{"compound": "Sb2O5", "space_group": "C2/c, No. 15", "method": "LAK", "unit-cell edge length a [Å]": 12.803, "unit-cell parameter b [Å]": 4.837, "lattice parameter c [Å]": 5.489, "β [°]": 103.61, "experiment": "a = 12.65, b = 4.78, c = 5.42 Å (powder, X-ray diffraction, on the paper's own axes)"}
{"compound": "defect chalcopyrite HgGa2S4", "method": "optB86b-vdW", "unit-cell edge length a [Å]": 5.550, "lattice parameter c [Å]": 10.282, "experiment": "a = 5.511, c = 10.239 Å (diffraction)"}
{"compound": "B1 RbI", "method": "r²SCAN+D4", "unit-cell edge length a [Å]": 7.361, "experiment": "a = 7.32 Å (rocksalt)"}
{"compound": "cubic CdF2", "method": "B3LYP", "unit-cell edge length a [Å]": 5.460, "experiment": "a = 5.388 Å"}
{"compound": "La4FeSb2Se10", "space_group": "Pbcm, No. 57", "method": "r²SCAN0", "unit-cell edge length a [Å]": 15.666, "unit-cell parameter b [Å]": 7.975, "lattice parameter c [Å]": 13.997, "experiment": "a = 15.596, b = 7.869, c = 13.96 Å (293 K, diffraction, on the paper's own axes)"}
{"compound": "tetragonal MoSi2", "method": "DFT (LDA)", "unit-cell edge length a [Å]": 3.174, "lattice parameter c [Å]": 7.777, "experiment": "a = 3.2, c = 7.85 Å (tetragonal)"}
{"compound": "HoRh", "space_group": "Pm-3m, No. 221", "method": "LAK", "unit-cell edge length a [Å]": 3.442, "experiment": "a = 3.377 Å (diffraction)"}
{"compound": "Bi6Cu3S10I", "space_group": "Pnma, No. 62", "method": "optB88-vdW", "unit-cell edge length a [Å]": 17.632, "unit-cell parameter b [Å]": 4.024, "lattice parameter c [Å]": 27.480, "experiment": "a = 17.476, b = 4.008, c = 27.391 Å (296 K, diffraction, on the paper's own axes)"}
{"compound": "MnAl2O4 spinel", "method": "rev-vdW-DF2", "unit-cell edge length a [Å]": 8.231, "experiment": "a = 8.277 Å (spinel)"}
{"compound": "α′-Ga2S3", "space_group": "Cc, No. 9", "method": "HSE06+D3", "unit-cell edge length a [Å]": 11.003, "unit-cell parameter b [Å]": 6.342, "lattice parameter c [Å]": 6.980, "β [°]": 121.15, "experiment": "a = 11.121, b = 6.409, c = 7.012 Å (powder, synchrotron X-ray diffraction, on the paper's own axes)"}
{"compound": "rutile NiF2", "space_group": "P42/mnm, No. 136", "method": "hybrid DFT (HSE06)", "unit-cell edge length a [Å]": 4.678, "lattice parameter c [Å]": 3.083, "experiment": "a = 4.65, c = 3.08 Å (rutile)"}
{"compound": "pyrite-type SiAs2", "method": "B3LYP", "unit-cell edge length a [Å]": 6.149, "experiment": "a = 6.023 Å (diffraction)"}
{"compound": "antifluorite K2Se", "method": "LAK", "unit-cell edge length a [Å]": 7.660, "experiment": "a = 7.68 Å (fluorite, X-ray diffraction)"}
{"compound": "α-Li2IrO3", "space_group": "C2/m, No. 12", "method": "DFT (PBE)", "unit-cell edge length a [Å]": 5.347, "unit-cell parameter b [Å]": 8.495, "lattice parameter c [Å]": 5.225, "β [°]": 110.71, "experiment": "a = 5.175, b = 8.936, c = 5.119 Å (single crystal, 295 K, single-crystal X-ray diffraction, on the paper's own axes)"}
{"compound": "DyAs", "space_group": "Fm-3m, No. 225", "method": "revPBE+D3", "unit-cell edge length a [Å]": 5.717, "experiment": "a = 5.78 Å (NaCl type)"}
{"compound": "Fe4O5", "space_group": "Cmcm, No. 63", "method": "LAK", "unit-cell edge length a [Å]": 2.873, "unit-cell parameter b [Å]": 9.938, "lattice parameter c [Å]": 12.722, "experiment": "a = 2.891, b = 9.802, c = 12.58 Å (orthorhombic, N=3 member, X-ray diffraction, on the paper's own axes)"}
{"compound": "Cr2(SO4)3", "space_group": "R-3", "method": "HSE06+D3", "remark": "D3 may have made this false", "unit-cell edge length a [Å]": 8.109, "lattice parameter c [Å]": 21.874, "experiment": "a = 8.132, c = 21.943 Å (hexagonal)"}
{"compound": "Ba4Ru3O10", "space_group": "Cmce, No. 64", "method": "optB88-vdW", "unit-cell edge length a [Å]": 5.782, "unit-cell parameter b [Å]": 13.308, "lattice parameter c [Å]": 13.117, "experiment": "a = 5.782, b = 13.279, c = 13.088 Å (300 K, neutron powder diffraction, on the paper's own axes)"}
{"compound": "RbFeMo2O8", "space_group": "P-3m1, No. 164", "method": "HSE06+D3", "remark": "D3 may have made this false", "unit-cell edge length a [Å]": 5.665, "lattice parameter c [Å]": 7.354, "experiment": "a = 5.69, c = 7.48 Å"}
{"compound": "rock-salt BaO", "space_group": "Fm-3m", "method": "AM05", "unit-cell edge length a [Å]": 5.513, "experiment": "a = 5.534 Å (cubic)"}
{"compound": "geikielite (MgTiO3)", "space_group": "R-3, No. 148", "method": "DFT (LDA)", "unit-cell edge length a [Å]": 5.000, "lattice parameter c [Å]": 13.686, "experiment": "a = 5.053, c = 13.89 Å (ilmenite, powder)"}
{"compound": "NdPO4", "space_group": "P21/c", "method": "revPBE+D3", "unit-cell edge length a [Å]": 6.430, "unit-cell parameter b [Å]": 6.995, "lattice parameter c [Å]": 8.175, "β [°]": 126.25, "experiment": "b = 6.95 Å (diffraction, on the paper's own axes)"}
{"compound": "antifluorite Li2Te", "method": "rVV10", "unit-cell edge length a [Å]": 6.536, "experiment": "a = 6.517 Å (antifluorite)"}
{"compound": "Sc5Ga3", "space_group": "P63/mcm", "method": "r²SCANh", "unit-cell edge length a [Å]": 8.068, "lattice parameter c [Å]": 5.978, "experiment": "a = 8.067, c = 6.036 Å (Si3Mn5 type)"}
{"compound": "PdCrO2", "space_group": "R-3m", "method": "DFT (LDA)", "unit-cell edge length a [Å]": 2.791, "lattice parameter c [Å]": 18.230, "experiment": "a = 2.923, c = 18.093 Å (delafossite, 300 K, hexagonal setting, synchrotron X-ray powder diffraction)"}
{"compound": "defect chalcopyrite CdGa2S4", "space_group": "I-4, No. 82", "method": "AM05", "unit-cell edge length a [Å]": 5.561, "lattice parameter c [Å]": 10.256, "experiment": "a = 5.577, c = 10.08 Å (defect chalcopyrite, 298 K)"}
{"compound": "Cs2ZnGe3Te8", "space_group": "P212121, No. 19", "method": "r²SCAN0", "unit-cell edge length a [Å]": 8.228, "unit-cell parameter b [Å]": 13.747, "lattice parameter c [Å]": 18.941, "experiment": "a = 8.134, b = 13.114, c = 18.826 Å (293 K, diffraction, on the paper's own axes)"}
{"compound": "ScOs2", "space_group": "P63/mmc", "method": "vdW-DF2", "unit-cell edge length a [Å]": 5.328, "lattice parameter c [Å]": 8.708, "experiment": "a = 5.188, c = 8.505 Å (MgZn2 type (C14))"}
{"compound": "Sr2YNbO6", "space_group": "P21/c, No. 14", "method": "BLYP", "unit-cell edge length a [Å]": 5.887, "unit-cell parameter b [Å]": 5.986, "lattice parameter c [Å]": 10.220, "β [°]": 124.98}
{"compound": "La4Cu6MnS10", "space_group": "P-1", "method": "hybrid DFT (HSE06)", "unit-cell edge length a [Å]": 6.645, "unit-cell parameter b [Å]": 7.309, "lattice parameter c [Å]": 8.803, "interaxial angle alpha [°]": 83.51, "β [°]": 74.54, "lattice angle γ [°]": 89.93}
{"compound": "TlGaTe2", "space_group": "I4/mcm", "method": "RPBE", "unit-cell edge length a [Å]": 8.923, "lattice parameter c [Å]": 7.062, "experiment": "a = 8.43, c = 6.858 Å (TlSe type, 298 K, X-ray powder diffraction)"}
{"compound": "antifluorite Mg2Si", "method": "DFT (PBEsol)", "unit-cell edge length a [Å]": 6.327, "experiment": "a = 6.4 Å (CaF2 type)"}